Computed values

r²SCAN predicts that ZnAlBTe4 (I-4) has a calculated E_gap of 1.93 eV.
sX-LDA predicts that Cd3ZnSTe3 (R3m) (biaxially strained by +3% in the (11-20) plane) has a calculated minimum direct band gap of 0.493 eV.
LDA (VWN) predicts that Pt2NiGa (P4/mmm) has a net magnetic moment μ of 0.00 μB per atom.
r²SCAN predicts that CaLa2ZrO6 (R-3) has a heat of formation of -3.62 eV/atom.
GGA-PBEsol gives RhPS (P213) a Poisson's ratio ν_H in the Hill approximation of 0.244, a longitudinal sound velocity v_l (polycrystalline) of 7.365 km s⁻¹, a polycrystalline shear wave velocity of 4.285 km s⁻¹ and a θ_D^el of 577.1 K.
r²SCAN+rVV10+SOC predicts that KTl2InBr4 (P2/m) (biaxially strained by -2.4% in the (100) plane) has a calculated E_gap of 1.74 eV.
r²SCAN gives Al5P3As2 (I-4m2) (remark: doubtful) an average electron effective mass of 0.37 mₑ.
GGA-PBEsol predicts that Sr2HgO3 (R-3m) has an elastic stiffness coefficient c13 of 54.32 GPa, an elastic stiffness coefficient c33 of 185.4 GPa, an elastic stiffness coefficient c44 of 5.40 GPa and a Poisson's ratio ν_H in the Hill approximation of 0.392.
GGA-PBEsol predicts that Li2CaGeSe2S2 (Fmm2) has a heat of formation of -1.16 eV/atom.
PET-OMat-S (machine-learned potential) predicts that IrGe2 (Fm-3m) has an isotropic shear modulus μ (Hill approximation) of 8.88 GPa, a Hill-averaged Young's modulus of 26.10 GPa, an elastic stiffness coefficient c11 of 161.4 GPa, an elastic stiffness coefficient c12 of 138.6 GPa, an elastic stiffness coefficient c44 of 7.51 GPa and a Poisson's ratio ν_H in the Hill approximation of 0.470.
GGA-PBEsol gives Sr2ZrAlO6 (Fm-3m) a bulk modulus B_0 of 162 GPa.
GGA-PBEsol gives CsRbSn2Br6 (R32) (remark: doubtful) a direction-averaged optical dielectric constant of 6.476 and a mean long-wavelength refractive index of 2.545.
r²SCAN predicts that SrCN2 (C2/m) has a cell volume per atom of 17.2 Å^3/atom. In experiments on SrCN2 (R-3m), the volume is 17.12 Å³/atom (293 K, diffraction).
PET-OMAD-S (machine-learned potential) predicts that RuPt2Ag (P4/mmm) has a cell volume per atom of 14.9 Å^3/atom.
HISS predicts that rutile SnO2 (P42/mnm) (+3.6% biaxial strain in the (110) plane) has a calculated E_gap of 3.21 eV. Experimentally, unstrained SnO2 (rutile, P42/mnm) has a band gap of 3.7 eV (0 K).
GGA-PBEsol gives TlAu2Sb (Pm) a cell volume per atom of 22.2 Å^3/atom.
HSE gives CoAlGe (P4/nmm) a net magnetic moment μ of 0.25 μB per atom.
r²SCAN predicts that HfIr2Ga (I4/mmm) (-2.4% biaxial strain in the (001) plane) has a density of states N(E) averaged over approximately E_F ± 0.2 eV of 0.264 states/eV per atom, a mean carrier speed at the Fermi energy of 8.523 10⁵ m/s, an energy relative to the unstrained structure of 19.47 meV per atom and an average of the two in-plane principal stresses (tension taken as positive) of -8.159 GPa.
r²SCAN predicts that Sr4SbTe2Cl (I4/mmm) has a cell volume per atom of 36.4 Å^3/atom.
r²SCAN predicts that Ba10SbP7 (C2) has a heat of formation of -1.26 eV/atom.
r²SCAN gives AlAsO4 (Cmmm) a θ_D^el of 893.2 K.
GGA-PBEsol gives Sr2CaPd3Si6 (C2/m) a lowest zone-centre optic mode frequency (negative when imaginary) of 68.59 cm⁻¹.
r²SCAN gives RbCdClBr2 (P21/m) (biaxially strained by -1.5% in the (001) plane) (remark: without LO-TO splitting) a highest optical phonon frequency at Γ of 253 cm⁻¹.
HSE predicts that BeZnTe2 (R3m) (+4.5% biaxial strain in the (0001) plane, other dimensions held) has a calculated E_gap of 2.51 eV.
PBEsol+D3(BJ) predicts that SnS2 (Fd-3m) has a calculated E_gap of 1.19 eV. In the lab, SnS2 (P-3m1) shows a band gap of 2.1 eV (n-type).
GGA-PBEsol predicts that SrGaAlTe2S2 (Pnc2) (remark: doubtful) has a m_h* (harmonic average over directions) of 1.233 mₑ.
LDA gives MgIr2Ga (Fm-3m) a density of states N(E) averaged over approximately E_F ± 0.2 eV of 0.282 states/eV per atom and a mean carrier speed at the Fermi energy of 9.023 10⁵ m/s.
MS1 predicts that Cd2GaBiO6 (R3) has an average electron effective mass of 0.13 mₑ.
r²SCAN+D3(BJ) predicts that Mg2CdZn2Se5 (I-4m2) (constrained to the Mg2CdZn2S5 lattice) has a calculated minimum direct band gap of 2.671 eV.
rVV10 gives TaS2 (R-3m) (-2.4% biaxial strain in the (0001) plane) a cell volume per atom of 19.6 Å^3/atom. Experimentally, unstrained TaS2 (Fmm2) has a volume of 35.06 Å³/atom (diffraction).
r²SCAN predicts that Cd3S2Se (P-4m2) has a calculated density of 5.017 g/cm^3, a mean NN distance of 2.575 angstrom, a lattice constant a of 4.221 angstrom, a unit-cell parameter c of 17.85 angstrom and an average of the 4 shortest interatomic distances from the Cd site of 2.582 angstrom.
HSE predicts that Cd3HgTe4 (R3m) (under uniaxial strain of +2.25% in the [1-100] direction, other dimensions fixed) has a calculated minimum direct band gap of 0.805 eV, an energy relative to the unstrained structure of 3.506 meV per atom and a stress along the uniaxial loading direction (positive for tension) of 1.395 GPa. When Cd0.75Hg0.25Te (alloy, F-43m) is measured, the optical gap is 1.03 eV (film, electrodeposited, annealed at 300 C, optical absorption).